Calculated properties

| Crystal | Space group | Case | Functional | Average volume per atom [A^3/atom] | experiment |
|---|---|---|---|---|---|
| TiGe | P213 | - | r2SCAN-L | 16.4 | - |
| Cd2LaZn3 | P6/mmm, #191 | - | r2SCAN | 20.5 | - |
| BaTiSe3 | P4mm, #99 | - | MACE-MPA-0 (machine-learned potential) | 26.6 | - |
| SnGeSi2O8 | Immm, #71 | - | r2SCAN | 9.2 | - |
| Ca2Se3 | I4_1md, #109 | - | HISS+SOC | 25.0 | - |
| RuCo2GeSi2 | P4mm, #99 | - | PET-OMat-S (machine-learned potential) | 12.1 | - |
| Ni3C | R-3c, #167 | +1% strain applied along the [11-20] axis | PBEsol | 9.5 | - |
| Zr4CN | I-4m2, #119 | - | r2SCAN | 16.9 | - |
| SnPbSe4O12 | P-1, #2 | - | r2SCAN | 15.6 | - |
| Ir2PdGa3 | P4/mmm, #123 | - | PBEsol | 14.0 | - |
| C49 HfSi2 | Cmcm, #63 | +0.5% (010) biaxial strain | HSE06 | 16.3 | unstrained HfSi2 (Cmcm): volume = 16.23 Å³/atom (diffraction) |
| TiIrRhIn | I-4m2, #119 | +1% (001) biaxial strain | SCAN+rVV10 | 15.4 | - |
| Sn2CGe | P6_3mc, #186 | - | PBEsol | 21.8 | - |
| Sr2RuGa | R3m, #160 | +0.75% (0001) biaxial strain | r2SCAN | 33.3 | - |
| Hf3Zr3As3P2N | Cm | - | N12 | 17.0 | - |
| HfTaSe2Te2 | P-3m1, #164 | - | rVV10 | 26.9 | - |
| CdZn3Se3Te | P3m1, #156 | - | BEEF-vdW | 27.1 | - |
| AuAlO2 | Pna2_1, #33 | - | PBEsol | 15.4 | - |
| rocksalt NbC | Fm-3m, #225 | -1% (110) biaxial strain | LDA | 10.9 | unstrained NbC (Fm-3m): volume = 11.16 Å³/atom (diffraction) |
| Cs2AuI | Fm-3m | - | SCAN+rVV10 | 42.8 | - |
| GaAl3P2Sb2 | P-4m2, #115 | - | r2SCAN | 24.5 | - |
| cubic BaSi2 | - | - | LDA | 24.1 | BaSi2 (P-3m1): volume = 25.20 Å³/atom (diffraction) |
| Cs2SrCdCl6 | Fm-3m, #225 | +1.6% (110) biaxial strain | r2SCAN | 33.0 | - |
| Hf2V2CN2 | Imm2, #44 | - | r2SCAN | 11.7 | - |